Compound	Symmetry	Case	Method	Remark	Calculated direct band gap [eV]	lab value
willemite-II silicon nitride	I-43d, no. 220	-	PBE0@PBE	-	6.440	Si3N4 (γ, spinel, Fd-3m): band gap 5.05 eV (direct)
In3AlAs2P2	Amm2, no. 38	-	r2SCAN	-	0.854	-
alpha-SnS	Pnma	+3% biaxial strain in the (100) plane	HSE06@PBE	doubtful	1.528	unstrained SnS (alpha-SnS, orthorhombic Pnma): smallest direct gap 1.3 eV (single crystal, 300 K, spectroscopic ellipsometry)
indium(III) phosphide	-	+2% uniaxial strain parallel to [111]	HSE06	-	1.145	unstrained InP (sphalerite, F-43m): band gap 1.35 eV (at Γ)
orthorhombic dicalcium silicide	Pnma, no. 62	under +3.6% shear between [100] and [010]	HSE06@PBE	-	0.674	unstrained Ca2Si (Pnma): band gap 0.9 eV (298 K, from conductivity slope or optical absorption edge, not stated which)
CsCl-type cesium bromide	-	-	WC	-	4.129	band gap 7.3 eV
Rb4GaVF12	P-3m1, no. 164	uniaxially strained by +3% along [0001], zero transverse strain	PBEsol	doubtful	1.340	-
spinel Y2CdS4	Fd-3m	+1% biaxial strain in the (001) plane, other dimensions held	PBEsol	-	0.983	-
HfGe2SiO8	Cmmm, no. 65	+2.4% uniaxial strain parallel to [010]	HSE06@PBE	-	4.131	-
Ga4Se3S	P3m1, no. 156	-1% uniaxial strain parallel to [1-100]	PBE+D3(BJ)	-	0.988	-
Ca2TeSe	P4mm, no. 99	P4mm configuration, 33% heteroatomic pairs	HSE06	-	2.299	-
CdZnSSe	P3m1, no. 156	-2.25% (0001) biaxial strain	PBE0	-	2.396	Cd0.5Zn0.5S0.5Se0.5 (wurtzite, P63mc): band gap 2.45 eV (film, 300 K, optical transmission)
W3S5Se	-	2D sheet, +2.25% uniaxial strain along the shortest lattice vector, other dimensions fixed	PBE	-	1.624	-
NaNbS2	P63/mmc, no. 194	+1.5% (10-10) biaxial strain	PBEsol	-	1.238	-
Sn4SiGe3N8	P1, no. 1	at the lattice parameters of Zn4SiGe3N8	mBJ	-	1.058	-
tungsten sulfoselenide	P-3m1, no. 164	-	LDA	-	0.937	WSeS (alloy, P63/mmc): optical gap 1.77 eV (1 layer, micro-photoluminescence peak)